DFT results

EAM (force field) gives L10 AuCu (P4/mmm) a volume of 14.4 Å³ per atom. In the lab, it shows a volume of 14.39 Å³/atom (diffraction).
PBEsol predicts that barium metasilicate (R-3m) has a volume of 11.7 Å³ per atom.
optB88-vdW gives HfCdGa2 (P4/mmm) a volume of 18.6 Å³ per atom.
MS1 gives ordered Ga0.5Al1.5NAs (P3m1) a volume of 16.5 Å³ per atom.